Simulation summary

[r2SCAN+SOC] SrScP in No. 129: density of states within about 0.2 eV of the Fermi level = 0.709 states/eV per atom
[DFT-LDA] Sc4NS in C2/m, (010) surface, 10.0 Å film: density of states within about 0.2 eV of the Fermi level = 1.056 states/eV per atom
[HSE06 hybrid DFT] MoCo3Al2 in P4/mmm, (110) surface, 5.8 Å film: density of states within about 0.2 eV of the Fermi level = 0.464 states/eV per atom
[DFT (PBEsol)] Ta3MoN4 in No. 10: density of states within about 0.2 eV of the Fermi level = 0.355 states/eV per atom, shear modulus (Hill average) = 214.2 GPa, Young's modulus (Hill average) = 536.0 GPa, Poisson's ratio (Hill average) = 0.251, longitudinal speed of sound in a polycrystal = 6.817 km/s, transverse speed of sound in a polycrystal = 3.929 km/s
[r2SCAN meta-GGA] Ti2WRh, thin film exposing the (110) face, about 9 Å thick, with Hf for the outermost Ti: density of states within about 0.2 eV of the Fermi level = 0.907 states/eV per atom
[DFT-LDA] SrCoNiP2 in No. 119: density of states within about 0.2 eV of the Fermi level = 0.835 states/eV per atom, largest spin moment on one atom = 0.000 μB
[r2SCAN meta-GGA] Sc4Ag2CuAl in No. 166: density of states within about 0.2 eV of the Fermi level = 0.718 states/eV per atom
[r2SCAN meta-GGA] BaGa4 in I4/mmm, (100) surface, 11.3 Å film (remark: doubtful): density of states within about 0.2 eV of the Fermi level = 0.468 states/eV per atom
[HSE06 hybrid DFT] TiTaW in P3m1, (11-20) surface, 9.0 Å film: density of states within about 0.2 eV of the Fermi level = 0.752 states/eV per atom
[optB86b-vdW] HfPdAgAl in F-43m, (110) surface, 13.6 Å film: density of states within about 0.2 eV of the Fermi level = 0.587 states/eV per atom
[vdW-DF3-opt1] Ca4Pd2Au(10-11) surface in No. 166, 12.7 Å film: density of states within about 0.2 eV of the Fermi level = 0.527 states/eV per atom
[DFT-LDA] Ru4Co, thin film exposing the (0001) face, about 11 Å thick ({111} on the underlying cubic axes), with Fe for the outermost Ru (remark: doubtful): density of states within about 0.2 eV of the Fermi level = 1.502 states/eV per atom, spin polarisation near the Fermi level = 20.84 %, largest spin moment on one atom = 1.837 μB
[DFT-LDA] NbTi2Te6 in No. 12: density of states within about 0.2 eV of the Fermi level = 0.627 states/eV per atom
[DFT (PBEsol)] Pt2Cu in I4/mmm, (001) surface, 22.3 Å film: density of states within about 0.2 eV of the Fermi level = 1.302 states/eV per atom
[r2SCAN+rVV10] Mg5Pd6Sn(001) surface in No. 10, 6.6 Å film: density of states within about 0.2 eV of the Fermi level = 0.434 states/eV per atom
[optB86b-vdW] TiPdNiAu in No. 119: density of states within about 0.2 eV of the Fermi level = 0.418 states/eV per atom, mean Fermi velocity = 4.271 10⁵ m/s
[r2SCAN+SOC] FeNi6 in R-3, (10-11) surface, 4.1 Å film: density of states within about 0.2 eV of the Fermi level = 0.796 states/eV per atom, largest spin moment on one atom = 3.105 μB, largest orbital moment on one atom, in size = 0.054 μB
[HSE06 hybrid DFT] TiMo4(0001) surface in No. 166, 13.6 Å film: density of states within about 0.2 eV of the Fermi level = 0.474 states/eV per atom
[r2SCAN+rVV10] RhCu5 in No. 123: density of states within about 0.2 eV of the Fermi level = 0.631 states/eV per atom
[SCAN+rVV10] CaIr2Sn2(110) surface in No. 129, 6.5 Å film: density of states within about 0.2 eV of the Fermi level = 0.521 states/eV per atom
[DFT-LDA] Hf2PSe in R3m, (11-20) surface, 7.2 Å film: density of states within about 0.2 eV of the Fermi level = 0.655 states/eV per atom
[vdW-DF3-opt1] La2RhSn4 in No. 38: density of states within about 0.2 eV of the Fermi level = 0.552 states/eV per atom
[r2SCAN meta-GGA] OsTlOCl4 in C2/m: density of states within about 0.2 eV of the Fermi level = 0.408 states/eV per atom
[DFT (PBEsol)] NiTi in P21/m (remark: doubtful: it relaxed to a cell whose proportions differ from the given one's by over 8%): density of states within about 0.2 eV of the Fermi level = 0.689 states/eV per atom, mean Fermi velocity = 2.096 10⁵ m/s
[WC] MgLaAg2 in P63/mmc, (11-20) surface, 9.6 Å film: density of states within about 0.2 eV of the Fermi level = 0.793 states/eV per atom
[DFT-LDA] TiAl3, thin film exposing the (111) face, about 11 Å thick: density of states within about 0.2 eV of the Fermi level = 0.396 states/eV per atom
[optB88-vdW] SrPd2Sb2(100) surface in No. 129, 13.9 Å film: density of states within about 0.2 eV of the Fermi level = 0.476 states/eV per atom
[r2SCAN meta-GGA] PuSb in No. 225: density of states within about 0.2 eV of the Fermi level = 2.570 states/eV per atom, mean Fermi velocity = 1.070 10⁵ m/s, spin polarisation near the Fermi level = 96.43 %, largest spin moment on one atom = 4.981 μB; vs lab value: ordered moment = 0.75 μB (single crystal, for Pu, neutron diffraction)
[DFT (PBEsol)] LaPt3Al2(110) surface in No. 63, 12.7 Å film: density of states within about 0.2 eV of the Fermi level = 0.518 states/eV per atom
[SOGGA] HfZr2Zn3 in P4/mmm, (110) surface, 4.6 Å film (remark: doubtful: the cell's symmetry or starting geometry may have kept it from a lower structure): density of states within about 0.2 eV of the Fermi level = 1.516 states/eV per atom
[r2SCAN meta-GGA] ZrPdSb(001) surface in No. 62, 15.8 Å film: density of states within about 0.2 eV of the Fermi level = 0.532 states/eV per atom
[HSE06 hybrid DFT] V4Mo4Cr in No. 139: density of states within about 0.2 eV of the Fermi level = 0.572 states/eV per atom